- tetragonal ZrZnAl2 [P4/mmm, tetragonal]: DFT-PBEsol density of states within about 0.2 eV of the Fermi energy 0.250 states/eV per atom, Drude ħω_p (rms average over x, y and z) 5.523 eV, in-plane Drude plasma frequency 5.410 eV, intraband plasma energy for polarisation parallel to the c axis 5.743 eV, mean ρ0 × λ over crystal directions 14.84 10⁻¹⁶ Ω m², ab-plane ρ × λ 15.38 10⁻¹⁶ Ω m²
- rhombohedral LuAgSSe [R-3m, rhombohedral], -1.5% (11-20) biaxial strain: DFT-PBEsol mean atomic volume 21 Å³ per atom
- triclinic Cu2In2STe2Se [P1, triclinic]: hybrid DFT (HSE06) calculated energy band gap 0.9 eV
- Cu2HgIn2Se5 [Cm]: MACE-MPA-0+D3(BJ) (machine-learned potential) lowest zone-center optical phonon frequency (negative if imaginary) 22.32 1/cm
- Cs2ZnF4 [I4/mmm]: hybrid DFT (HSE06) calculated minimum vertical band gap 7.819 eV
- hexagonal BaAuCu [P-6m2, hexagonal]: DFT-PBEsol mean ρ0 × λ over crystal directions 21.49 10⁻¹⁶ Ω m², ab-plane ρ × λ 18.76 10⁻¹⁶ Ω m², c-axis resistivity scaling figure of merit (ρ0λ) 30.31 10⁻¹⁶ Ω m², polycrystalline Poisson's ratio ν (Hill average) 0.326, longitudinal wave velocity of the polycrystalline aggregate 3.023 km s⁻¹, polycrystalline transverse sound velocity 1.536 km s⁻¹
- rhombohedral Na2CoO2 [R-3m, rhombohedral]: DFT-PBEsol magnetic moment per atom 0.7 Bohr magnetons per atom
- YInGa [P3m1]: DFT-PBEsol elastic stiffness constant C13 58.13 GPa, elastic stiffness constant C33 57.82 GPa, elastic stiffness constant C44 61.60 GPa, polycrystalline Poisson's ratio ν (Hill average) 0.276, longitudinal wave velocity of the polycrystalline aggregate 4.008 km s⁻¹, polycrystalline transverse sound velocity 2.232 km s⁻¹
- Ga2Al3P3As2 [R3m], -1% biaxial strain in the (0001) plane: hybrid DFT (HSE06) calculated minimum vertical band gap 2.370 eV
- tetragonal PtAu2Zn [P4/mmm, tetragonal]: AM05 density of states within about 0.2 eV of the Fermi energy 0.166 states/eV per atom, mean Fermi velocity ⟨vF⟩ 7.710 10⁵ m/s
- tetragonal TiNbCoSi2 [I-4m2, tetragonal], pressurized to 2.5 GPa: PBEsol+DMFT largest paramagnetic-state d-shell local moment at long times 0.658 Bohr magnetons, largest instantaneous d-electron local moment 1.735 Bohr magnetons, quasiparticle mass renormalization 1.590
- trigonal NbTaSi2C4 [P3m1, trigonal]: DFT-PBEsol density of states within about 0.2 eV of the Fermi energy 0.377 states/eV per atom
- SrPbTi2O6 [Pmm2]: LAK (remark: doubtful: it includes the strain energy of another functional's geometry) ΔHf -3.1 eV/atom
- AlGa3Te6 [P1]: DFT-PBEsol incompressibility 27 GPa
- rhombohedral MgHg2ZnSe4 [R3m, rhombohedral]: GAM (remark: doubtful: the gap is so narrow that the bands may be crossed or inverted) calculated energy band gap 0.0 eV
- monoclinic Hf5InN4 [Pm, monoclinic]: rVV10 mean atomic volume 15 Å³ per atom
- Ag2CaSnCl6 [R3]: r2SCAN+SOC (remark: doubtful) electron band mass 3.33 mₑ
- orthorhombic NaNO2 (sodium nitrite) [Imm2, orthorhombic]: r2SCAN+D3(BJ) mean atomic volume 13 Å³ per atom; vs measured: volume 13.92 Å³/atom (diffraction)
- cubic Sr3InO [Pm-3m, cubic], -2% (001) biaxial strain: revTPSS mean atomic volume 28 Å³ per atom
- Ga2AlP3 [I-4m2], +1.5% biaxial strain in the (001) plane: PET-OMat-S (machine-learned potential) average lattice thermal conductivity at 300 K 38.22 W/m·K, κ_lat ⊥ c at 300 K 42.52 W/m·K, κl,avg (300 K, no isotope scattering) 39.26 W/m·K
- monoclinic Cs2SrMg2S4 [C2/m, monoclinic], +0.8% (001) biaxial strain: DFT-PBEsol (remark: without LO-TO splitting) highest Γ-point phonon frequency 381 1/cm
- rhombohedral ZnZrF6 (zinc hexafluorozirconate) [R-3, rhombohedral]: DFT-PBEsol (remark: doubtful) a-axis lattice constant 5.677 Å, c-axis length 13.95 Å, mean distance d_avg of the 6 nearest atoms from the Zn site 2.019 Å
- trigonal V2Ru [P-3m1, trigonal]: DFT-PBEsol density of states within about 0.2 eV of the Fermi energy 0.584 states/eV per atom, VRH shear modulus G 114.3 GPa, Young's modulus E in the Hill approximation 298.7 GPa, elastic stiffness constant C11 400.8 GPa, elastic stiffness constant C12 176.6 GPa, elastic stiffness constant C13 194.3 GPa
- rhombohedral BeZn4SSe4 [R3m, rhombohedral]: PET-OMat-S (machine-learned potential) ΔHf -0.7 eV/atom